Ca2MoWO8 (I-4), 1 + 1 superlattice | PBEsol | mean atomic volume: 12.8 A^3/atom
WIr2Pt2 (P4/m), 1 + 1 superlattice | PET-OMat-S (machine-learned potential) | heat of formation: -0.18 eV atom⁻¹
Ta2Rh2Cu2Ni3Pt3 (R3m), 1 + 1 superlattice | HSE06 | density of electronic states g(E) within roughly 0.4 eV on either side of the Fermi level: 0.563 states/eV per atom
Rb2ZrI3Br3 (R-3m), 2 + 2 superlattice | LDA | heat of formation: -2.01 eV atom⁻¹
W3Au (Pm-3n) | LDA | density of electronic states g(E) within roughly 0.4 eV on either side of the Fermi level: 0.692 states/eV per atom
AgAuO2 (P2_1/m), 2 + 2 superlattice | sX-LDA | optical absorption threshold at 10 per micron: 0.942 eV | optical reflectivity at a wavelength of 589 nm: 34.33 % | n(589 nm): 3.111 | k (589 nm): 1.432 | n(193 nm): 1.994 | k (193 nm): 1.361
Hf2Zr3Rh (R-3m) | r2SCAN | density of electronic states g(E) within roughly 0.4 eV on either side of the Fermi level: 1.086 states/eV per atom
Na2GeO3 (Cmc2_1) | r²SCAN+rVV10 | conduction-band effective mass: 0.43 m_0
L10 CoPt | PBEsol | density of electronic states g(E) within roughly 0.4 eV on either side of the Fermi level: 1.186 states/eV per atom | spin polarisation near the Fermi level: -52.92 % | largest local magnetic moment (spin contribution): 1.811 Bohr magnetons; vs experimental value: ordered moment = 1.7 μB (for Co, on a powder)
MnFe2Ge (P4/mmm) | PET-OMat-S (machine-learned potential) | C44: 103.8 GPa | ν (Hill average): 0.323 | longitudinal sound velocity vl (polycrystalline): 5.629 km/s | shear sound speed (polycrystalline): 2.880 km/s | elastic-constant Debye temperature TD: 417.0 K
Ba2LiCuAs2 (Amm2), 2 + 2 superlattice | PET-MAD-S 1.6 (machine-learned potential) | mean atomic volume: 30.2 A^3/atom
Ti (Im-3m) | MS-B86bl | density of electronic states g(E) within roughly 0.4 eV on either side of the Fermi level: 2.256 states/eV per atom
KAuCl4 (C2/c) | DD-PBE0 | computed band gap: 4.53 eV
Ag2B (P6_3/mmc) | HISS | computed band gap: 0.00 eV
Gd2VAsO8 (I-4m2), 1 + 1 superlattice | r2SCAN | heat of formation: -2.95 eV atom⁻¹
Sb2SSe2, 2D form, two layers, parallel, Se over S | r²SCAN+D3(BJ) | bilayer E_bind per unit area: 0.321 J m⁻²
Am2O2BrCl (P21/m), 2 + 2 superlattice | TM (remark: doubtful) | magnetization M: 0.00 μB/atom
RbKNb2O6 (Amm2), 2 + 2 superlattice | HSE06 | crystallographic density Dx: 5.056 g/cm³ | mean distance to the closest neighbouring atom: 2.056 Å | cell length a: 15.80 Å | lattice parameter b: 5.792 Å | c: 5.832 Å | avg. distance from K to its 12 NNs: 2.860 Å
YCoFeSi2 (I-4m2) | PBEsol | heat of formation: -0.84 eV atom⁻¹
TiRu (P4/nmm) | r2SCAN | heat of formation: -0.34 eV atom⁻¹; vs experimental value: TiRu (Pm-3m): formation enthalpy = -154 kJ/mol (calorimetry)
ordered YSi1.5Ge1.5 (C2/m), 2 + 2 superlattice | PBEsol | heat of formation: -0.49 eV atom⁻¹
Ba2CPNIBr (Cm), 1 + 1 superlattice | r2SCAN | conduction-band effective mass: 1.09 m_0
ordered NdCd0.5Hg0.5 (P4/mmm), 1 + 1 superlattice | r2SCAN (remark: doubtful: the cells may be in different spin or electronic states, so their differences needn't come from the stated change) | mean atomic volume: 29.1 A^3/atom
Rb2ZrBr6 (Fm-3m) | HSE06 | mean atomic volume: 36.1 A^3/atom